First-principles data

Calculations on CsPd2Cl5 (Pnma) with r2SCAN meta-GGA yield a r2SCAN gap without the coupling of 1.54 eV.
With r2SCAN meta-GGA, we obtain for CdGaTaO5 (C2/c) a r2SCAN gap without the coupling of 3.08 eV.
With r2SCAN meta-GGA, we obtain for monoclinic P2 Se1 (C2/m, no. 12) a r2SCAN gap without the coupling of 0.61 eV.
Calculations on monoclinic Na2 Pb1 Se4 Th1 (P2/m, no. 10) with r2SCAN meta-GGA yield a r2SCAN gap without the coupling of 1.81 eV.
With r2SCAN meta-GGA, we obtain for monoclinic C12H12CdI2N2 (C2/c, no. 15) a r2SCAN gap without the coupling of 2.42 eV.
Calculations on triclinic Ba1 Ga2 Se6 Si1 (P1, no. 1) with r2SCAN meta-GGA yield a r2SCAN gap without the coupling of 2.58 eV. In the lab, Ba1 Ga2 Se6 Si1 (alloy, R3) shows a band gap of 2.88 eV.
Calculations on rhombohedral Br6 Hg1 Na2 Sr1 (R3, no. 146) with r2SCAN meta-GGA yield a r2SCAN gap without the coupling of 2.81 eV.
With r2SCAN meta-GGA, we obtain for RbTlBeF4 (P21/m) a r2SCAN gap without the coupling of 5.41 eV.
Calculations on monoclinic Bi1 I3 O9 (P2_1/c, no. 14) with r2SCAN meta-GGA yield a r2SCAN gap without the coupling of 3.44 eV.
Calculations on cubic ordered BaBr1.5Cl0.5 (Pn-3m, no. 224) with r2SCAN meta-GGA yield a r2SCAN gap without the coupling of 5.38 eV.
Calculations on trigonal Cs3 O8 Te2 Tl1 (P-3m1, no. 164) with r2SCAN meta-GGA yield a r2SCAN gap without the coupling of 3.12 eV.
Calculations on tetragonal Ca2 Cl2 F5 Rb3 (I4/mmm, no. 139) with r2SCAN meta-GGA yield a r2SCAN gap without the coupling of 6.20 eV.
Calculations on Yb(BH4)2 (P42/m) with r2SCAN meta-GGA yield a r2SCAN gap without the coupling of 1.11 eV.
With r2SCAN meta-GGA, we obtain for trigonal Ag1 As1 O6 Se1 (P312, no. 149) a r2SCAN gap without the coupling of 0.76 eV.
With r2SCAN meta-GGA, we obtain for orthorhombic Al1 Na1 P2 S6 (Fdd2, no. 43) a r2SCAN gap without the coupling of 3.06 eV.
Calculations on C10H6Cl6HgN2 (P-4b2) with r2SCAN meta-GGA yield a r2SCAN gap without the coupling of 3.20 eV.
Calculations on monoclinic C3H6N7NaO2 (C2/c, no. 15) with r2SCAN meta-GGA yield a r2SCAN gap without the coupling of 4.58 eV.
Calculations on monoclinic Bi1 Na3 Sc2 Se6 (C2/m, no. 12) with r2SCAN meta-GGA yield a r2SCAN gap without the coupling of 2.26 eV.
Calculations on hexagonal I2 Sn1 (P6_3mc, no. 186) with r2SCAN meta-GGA yield a r2SCAN gap without the coupling of 2.02 eV. Measurements on I2 Sn1 (C2/m) find a band gap of 2.4 eV.
Calculations on hexagonal Li3P (P63/mmc) with r2SCAN meta-GGA yield a r2SCAN gap without the coupling of 1.10 eV.
Calculations on monoclinic Hf1 Se4 Te1 (P2/m, no. 10) with r2SCAN meta-GGA yield a r2SCAN gap without the coupling of 0.97 eV.
With r2SCAN meta-GGA, we obtain for Ag3SbBr2Cl6 (C2/m) a r2SCAN gap without the coupling of 0.42 eV.
Calculations on rhombohedral C12H18 (R-3, no. 148) with r2SCAN meta-GGA yield a r2SCAN gap without the coupling of 4.19 eV.
With r2SCAN meta-GGA, we obtain for monoclinic H2 O7 Ti3 (C2/m, no. 12) a r2SCAN gap without the coupling of 3.54 eV. Measurements on H2 O7 Ti3 (layered trititanate, C2/m) find a band gap of 3.65 eV (nanostructure, UV-vis diffuse reflectance).
With r2SCAN meta-GGA, we obtain for monoclinic Ac1 K2 La1 S4 (P2/m, no. 10) a r2SCAN gap without the coupling of 3.07 eV.
Calculations on rhombohedral Bi6 O12 Pu1 (R-3, no. 148) with r2SCAN meta-GGA yield a r2SCAN gap without the coupling of 1.23 eV.
With r2SCAN meta-GGA, we obtain for HgNb2O6 (C2/m) a r2SCAN gap without the coupling of 2.61 eV.
Calculations on monoclinic Bi1 Br4 I1 (C2/c, no. 15) with r2SCAN meta-GGA yield a r2SCAN gap without the coupling of 2.09 eV.
With r2SCAN meta-GGA, we obtain for tetragonal La2 Li2 S1 Sb2 (I4/mmm, no. 139) a r2SCAN gap without the coupling of 0.11 eV.
Calculations on triclinic Ca1 F6 Hg1 Tl2 (P-1, no. 2) with r2SCAN meta-GGA yield a r2SCAN gap without the coupling of 3.53 eV.
Calculations on C20H8N2S4 (P21) with r2SCAN meta-GGA yield a r2SCAN gap without the coupling of 1.89 eV.
With r2SCAN meta-GGA, we obtain for monoclinic Na2C6O6S2Cl4·2H2O (P2_1/c, no. 14) a r2SCAN gap without the coupling of 3.15 eV.